First-principles data

| formula | space group | method | volume [Å³ per atom] | experiment |
|---|---|---|---|---|
| Ti₂Ca₅Sb₆ | Pbam | r2SCAN meta-GGA | 30.3 | - |
| SrMn2P2 | P-3m1 | r2SCAN+rVV10 | 20.9 | - |
| LaSb2 | Cmce | r2SCAN+rVV10 | 30.7 | - |
| Pt₂BaP₂ | P4/mmm | r2SCAN+rVV10 | 20.2 | - |
| NiThGe | F4̄3m | r2SCAN meta-GGA | 21.2 | - |
| cesium tribromide | Pnma | r2SCAN meta-GGA | 40.4 | - |
| zinc-blende boron phosphide | - | r2SCAN+rVV10 | 11.6 | volume = 11.68 Å³/atom (diffraction) |
| K5Br7 | C2/m | r2SCAN+rVV10 | 35.6 | - |